First-principles data

formula & symmetry & system & theory & V/N [A^3/atom] & observed \\
\hline
WMoS$_{2}$Se$_{2}$ & No. 6 & (001) in-plane biaxial strain of -1.5% & GFN1-xTB (tight binding) & 17.7 & - \\
LiCu3 & I4/mmm & -0.5% biaxial strain in the (110) plane & PET-MAD-S 1.6 (machine-learned potential) & 11.5 & - \\
W3Ge2Si4 & Fmm2 & - & SevenNet-l3i5 (machine-learned potential) & 14.3 & - \\
PdPtF$_{6}$ & No. 148 & - & PBEsol & 13.2 & volume = 13.11 Å³/atom (diffraction) \\
Al$_{3}$Co & No. 221 & - & EAM (force field) & 15.2 & - \\
Ba$_{2}$ZrTiO$_{6}$ & No. 225 & at p = 7.5 GPa & r2SCAN & 13.2 & - \\
GaAlSb2 & P3m1 & -1.5% biaxial strain in the (11-20) plane & PBE & 29.5 & - \\
CePdAs & No. 194 & - & PBEsol & 20.5 & - \\
Th$_{3}$B$_{2}$C$_{3}$ & No. 10 & +2% uniaxial strain parallel to [001] & PBEsol & 15.6 & - \\
TiV$_{2}$NbSi$_{8}$ & No. 25 & - & PBE & 13.9 & - \\
Zn$_{2}$CdGa$_{2}$GeO$_{8}$ & No. 8 & -1% uniaxial strain parallel to [010] & PBE & 11.7 & - \\
CuAlCr$_{2}$S$_{6}$ & No. 146 & - & MACE-MPA-0 (machine-learned potential) & 17.6 & - \\
ReMoO$_{6}$ & No. 99 & - & PBEsol & 13.5 & - \\
Si-III & - & - & PW91 & 18.5 & volume = 18.26 Å³/atom (diffraction) \\
NaNiO$_{2}$ & No. 194 & - & PBE & 12.1 & NaNiO2 (C2/m): volume = 9.98 Å³/atom (diffraction) \\
ordered Sn$_{1.5}$Ge$_{1.5}$N$_{4}$ & No. 174 & - & PBE & 14.7 & - \\
stibnite-type Bi$_{2}$S$_{3}$ & - & (001) in-plane biaxial strain of +2.4% & PBE+D3(BJ) & 25.0 & unstrained Bi2S3 (Pnma): volume = 25.35 Å³/atom (diffraction) \\
ZrS$_{2}$ & No. 227 & - & PBEsol & 22.7 & - \\
ordered Cd$_{0.5}$Hg$_{0.5}$Te & No. 156 & +1.2% uniaxial strain parallel to [1$\bar{1}$00] & Stillinger-Weber (force field) & 34.0 & - \\
TaW$_{3}$Ag & No. 8 & - & r2SCAN & 16.5 & - \\
Ge3Si & P3m1 & -1.5% biaxial strain in the (0001) plane & PW91 & 22.3 & - \\
GeBi2Sb2Te7 & P-3m1 & - & rev-vdW-DF2 & 32.4 & - \\
Zr$_{2}$Ti$_{2}$Hf$_{3}$Si$_{5}$ & No. 5 & at p = 4.5 GPa & r2SCAN & 17.0 & - \\
ordered Sn$_{0.5}$Ge$_{0.5}$O$_{2}$ & No. 65 & (001) in-plane biaxial strain of +2% & rigid-ion Morse (force field) & 10.9 & - \\